Pd2PtCo3O6 (100) (space group #12), 19.0-Å-thick slab | DFT (LDA) | calculated VBM–CBM gap 0.00 eV
PtAu (space group #166), neutral platinum vacancy defect (Vac_Pt), 32-atom host supercell, Au-rich regime | DFT-r2SCAN | formation energy E_f 1.28 eV
zinc blende Si0.5Ge0.5 (110), film thickness: 4.0 Å, termination: H | BLYP | calculated VBM–CBM gap 2.15 eV [experiment: Si0.5Ge0.5 (alloy, amorphous): optical gap 1.45 eV (film, hydrogenated a-Si,Ge:H, about 50 at.% Ge, glow discharge, Tauc plot)]
Ga2AlP2As (11-20) (space group #156), 7.9-Å-thick slab | r2SCAN+D3(BJ)-ATM | calculated VBM–CBM gap 1.50 eV
ordered BiI0.5Br0.5 (space group #12) | MACE-MPA-0+D3(BJ) (machine-learned potential) | average volume per atom 38.1 Å^3/atom
Ta2NbC3 (space group #71) | PET-OMAD-S (machine-learned potential) | arithmetic mean of the Voigt and Reuss shear moduli 148.8 GPa | isotropic Young's modulus in the Voigt–Reuss–Hill (VRH) scheme 382.6 GPa | Poisson's ratio (Voigt–Reuss–Hill average) 0.285 | aggregate compressional wave velocity VP 6.328 km s⁻¹ | polycrystalline transverse sound velocity 3.467 km s⁻¹ | Debye temperature (elastic) 517.9 K
NaI (space group Fm-3m) | DFT-r2SCAN | average volume per atom 33.7 Å^3/atom [experiment: volume 33.90 Å³/atom (diffraction)]
wollastonite (CaSiO3) (space group #2) | DFT-PBEsol | length of lattice vector a 7.079 angstrom | lattice constant b 7.325 angstrom | lattice parameter c 7.918 angstrom